Calculated properties

[r²SCAN] trigonal GaInAs2 (P3m1): C44 = 28.59 GPa, polycrystalline Poisson's ratio ν (Hill average) = 0.265, empirical Vickers hardness estimate = 5.268 GPa, polycrystalline longitudinal elastic wave velocity vl = 4.488 km s⁻¹, speed of sound (shear waves, polycrystal) = 2.537 km s⁻¹, Debye temperature derived from elastic moduli = 285.0 K
[PET-OMat-S (machine-learned potential)] trigonal Al6SbAs5 (P3m1): C44 = 33.01 GPa
[SevenNet-0 (machine-learned potential)] tetragonal AlCoIrNb (P4mm): C44 = 62.03 GPa, polycrystalline Poisson's ratio ν (Hill average) = 0.428, polycrystalline longitudinal elastic wave velocity vl = 5.579 km s⁻¹, speed of sound (shear waves, polycrystal) = 1.984 km s⁻¹, Debye temperature derived from elastic moduli = 279.2 K
[PET-OMAD-S (machine-learned potential)] tetragonal Zn5S2SeTe2 (I-4m2): C44 = 37.67 GPa, polycrystalline Poisson's ratio ν (Hill average) = 0.301, polycrystalline longitudinal elastic wave velocity vl = 4.347 km s⁻¹, speed of sound (shear waves, polycrystal) = 2.320 km s⁻¹, Debye temperature derived from elastic moduli = 270.8 K
[GGA-PBE] rhombohedral Al3LuO6 (R3): C44 = 94.51 GPa, polycrystalline Poisson's ratio ν (Hill average) = 0.273, polycrystalline longitudinal elastic wave velocity vl = 7.351 km s⁻¹, speed of sound (shear waves, polycrystal) = 4.105 km s⁻¹, Debye temperature derived from elastic moduli = 635.4 K
[MACE-MPA-0 (machine-learned potential)] trigonal AlGaCu2O4 (P-3m1): C44 = 35.17 GPa, polycrystalline Poisson's ratio ν (Hill average) = 0.314, polycrystalline longitudinal elastic wave velocity vl = 6.562 km s⁻¹, speed of sound (shear waves, polycrystal) = 3.418 km s⁻¹, Debye temperature derived from elastic moduli = 514.1 K
[PET-OMat-S (machine-learned potential)] ilmenite-type magnesium metastannate: C44 = 65.08 GPa, polycrystalline Poisson's ratio ν (Hill average) = 0.276, polycrystalline longitudinal elastic wave velocity vl = 6.614 km s⁻¹, speed of sound (shear waves, polycrystal) = 3.677 km s⁻¹, Debye temperature derived from elastic moduli = 536.5 K
[SevenNet-0 (machine-learned potential)] In2PSb (P-4m2): C44 = 13.98 GPa, polycrystalline Poisson's ratio ν (Hill average) = 0.360, empirical Vickers hardness estimate = 1.924 GPa, polycrystalline longitudinal elastic wave velocity vl = 3.394 km s⁻¹, speed of sound (shear waves, polycrystal) = 1.586 km s⁻¹, Debye temperature derived from elastic moduli = 168.6 K
[GGA-PBE] trigonal HgSiNSb (P3m1): C44 = 13.01 GPa, polycrystalline Poisson's ratio ν (Hill average) = 0.325, polycrystalline longitudinal elastic wave velocity vl = 3.682 km s⁻¹, speed of sound (shear waves, polycrystal) = 1.875 km s⁻¹, Debye temperature derived from elastic moduli = 222.4 K
[GGA-PBE] trigonal SiGe7 (P3m1): C44 = 40.49 GPa
[SevenNet-0 (machine-learned potential)] trigonal AlAuTe2 (P3m1): C44 = 8.21 GPa, polycrystalline Poisson's ratio ν (Hill average) = 0.406, polycrystalline longitudinal elastic wave velocity vl = 2.971 km s⁻¹, speed of sound (shear waves, polycrystal) = 1.181 km s⁻¹, Debye temperature derived from elastic moduli = 126.5 K
[GGA-PBE] cubic Ru2TaLi (Fm-3m), keeping the LiWRu2 lattice: C44 = 71.28 GPa, polycrystalline Poisson's ratio ν (Hill average) = 0.351, polycrystalline longitudinal elastic wave velocity vl = 5.236 km s⁻¹, speed of sound (shear waves, polycrystal) = 2.506 km s⁻¹, Debye temperature derived from elastic moduli = 350.1 K
[MACE-MPA-0 (machine-learned potential)] Sr2ScNbO6 (P4/mmm): C44 = 78.82 GPa
[PET-OMat-S (machine-learned potential)] trigonal HgCd5Te6 (P3m1): C44 = 10.95 GPa, polycrystalline Poisson's ratio ν (Hill average) = 0.322, polycrystalline longitudinal elastic wave velocity vl = 2.909 km s⁻¹, speed of sound (shear waves, polycrystal) = 1.489 km s⁻¹, Debye temperature derived from elastic moduli = 149.8 K
[SevenNet-l3i5 (machine-learned potential)] NiAgAl3 (P3m1): C44 = 33.83 GPa
[GGA-PBEsol] B1 tin monocarbide: C44 = 119.7 GPa, polycrystalline Poisson's ratio ν (Hill average) = 0.210, polycrystalline longitudinal elastic wave velocity vl = 5.953 km s⁻¹, speed of sound (shear waves, polycrystal) = 3.608 km s⁻¹, Debye temperature derived from elastic moduli = 500.3 K
[PET-OMat-S (machine-learned potential)] hexagonal Co6YGe6 (P6/mmm): C44 = 65.85 GPa, polycrystalline Poisson's ratio ν (Hill average) = 0.270, polycrystalline longitudinal elastic wave velocity vl = 5.734 km s⁻¹, speed of sound (shear waves, polycrystal) = 3.217 km s⁻¹, Debye temperature derived from elastic moduli = 446.6 K
[PET-MAD-S 1.6 (machine-learned potential)] tetragonal PbCdAs2 (P-4m2): C44 = 27.08 GPa, polycrystalline Poisson's ratio ν (Hill average) = 0.335, polycrystalline longitudinal elastic wave velocity vl = 3.390 km s⁻¹, speed of sound (shear waves, polycrystal) = 1.688 km s⁻¹, Debye temperature derived from elastic moduli = 181.7 K
[PET-OMat-S (machine-learned potential)] Ru4Co (P-3m1): C44 = 134.2 GPa, polycrystalline Poisson's ratio ν (Hill average) = 0.255, polycrystalline longitudinal elastic wave velocity vl = 6.400 km s⁻¹, speed of sound (shear waves, polycrystal) = 3.672 km s⁻¹, Debye temperature derived from elastic moduli = 512.6 K
[PET-OMat-S (machine-learned potential)] tetragonal RuMo (P4/mmm): C44 = 136.3 GPa, polycrystalline Poisson's ratio ν (Hill average) = 0.326, polycrystalline longitudinal elastic wave velocity vl = 6.004 km s⁻¹, speed of sound (shear waves, polycrystal) = 3.054 km s⁻¹, Debye temperature derived from elastic moduli = 414.9 K
[PET-OMat-S (machine-learned potential)] rhombohedral Ir3Hf2Li3B (R3m): C44 = 45.56 GPa
[PBE+D3(BJ)] bcc elemental sodium: C44 = 7.00 GPa, polycrystalline Poisson's ratio ν (Hill average) = 0.337; vs lab value: C44 = 4.2 GPa (300 K), Poisson's ratio = 0.315
[PET-OMat-S (machine-learned potential)] trigonal SrSi2 (strontium disilicide) (P-3m1): C44 = 49.11 GPa, polycrystalline Poisson's ratio ν (Hill average) = 0.210, polycrystalline longitudinal elastic wave velocity vl = 5.574 km s⁻¹, speed of sound (shear waves, polycrystal) = 3.376 km s⁻¹, Debye temperature derived from elastic moduli = 387.3 K; vs lab value: SrSi2 (P4332): Debye temperature = 380 K (polycrystal, from elastic constants, quoted from Hashimoto et al.)
[GFN1-xTB (tight binding)] trigonal In2PAs (P3m1): C44 = 15.70 GPa, polycrystalline Poisson's ratio ν (Hill average) = 0.360, empirical Vickers hardness estimate = 2.791 GPa, polycrystalline longitudinal elastic wave velocity vl = 4.068 km s⁻¹, speed of sound (shear waves, polycrystal) = 1.902 km s⁻¹, Debye temperature derived from elastic moduli = 211.8 K
[PET-OMat-S (machine-learned potential)] NbMnFe4 (P-6m2): C44 = 49.52 GPa
[PET-OMAD-S (machine-learned potential)] MgPbSSe (R3m): C44 = 39.34 GPa, polycrystalline Poisson's ratio ν (Hill average) = 0.276, polycrystalline longitudinal elastic wave velocity vl = 4.003 km s⁻¹, speed of sound (shear waves, polycrystal) = 2.227 km s⁻¹, Debye temperature derived from elastic moduli = 260.3 K
[GGA-PBE] tetragonal SnSiGe2 (P-4m2): C44 = 47.15 GPa
[GFN1-xTB (tight binding)] trigonal GaInP2 (P3m1): C44 = 26.26 GPa, polycrystalline Poisson's ratio ν (Hill average) = 0.301, empirical Vickers hardness estimate = 4.925 GPa, polycrystalline longitudinal elastic wave velocity vl = 5.197 km s⁻¹, speed of sound (shear waves, polycrystal) = 2.773 km s⁻¹, Debye temperature derived from elastic moduli = 319.2 K
[PET-MAD-S 1.6+D3(BJ) (machine-learned potential)] BiSbSTe2 (R3m): C44 = 17.47 GPa, polycrystalline Poisson's ratio ν (Hill average) = 0.242
[SevenNet-l3i5 (machine-learned potential)] tetragonal TaTiPb2O6 (P4/mmm): C44 = 60.01 GPa
[SevenNet-l3i5 (machine-learned potential)] trigonal HfZr2CN2 (P3m1): C44 = 139.6 GPa
[MACE-MPA-0 (machine-learned potential)] Co4ZnGe3 (R3): C44 = 74.72 GPa, polycrystalline Poisson's ratio ν (Hill average) = 0.291, polycrystalline longitudinal elastic wave velocity vl = 5.603 km s⁻¹, speed of sound (shear waves, polycrystal) = 3.043 km s⁻¹, Debye temperature derived from elastic moduli = 436.3 K